{"formula": "Al3B4N4P3", "sg": "R3m", "xc": "rev-vdW-DF2", "volume [Å³ per atom]": 10.8}
{"formula": "orthorhombic Ba2BiO6Ta", "sg": "Pmm2, no. 25", "xc": "HSE06@PBE", "computed band gap [eV]": 2.98, "experiment": "Ba2BiO6Ta (R-3): band gap 3.2 eV (film, 40 nm, optical absorption)"}
{"formula": "TeBr", "sg": "C2/m", "xc": "r2SCAN+D3(BJ)", "lattice constant a [Å]": 14.54, "lattice constant b [Å]": 4.093, "lattice constant c [Å]": 11.37, "density [g/cm³]": 5.190, "mean distance to the nearest neighbour [Å]": 2.745, "β of the conventional cell [°]": 128.3}
{"formula": "orthorhombic PbRb2Te2", "sg": "Ibam, no. 72", "case": "ε_biax = +1.5% in the (001) plane", "xc": "PBEsol", "hole mass (harmonic mean over directions) [m_e]": 1.692, "energy relative to the unstrained cell [meV/atom]": 1.652, "mean in-plane stress, positive in tension [GPa]": 0.388}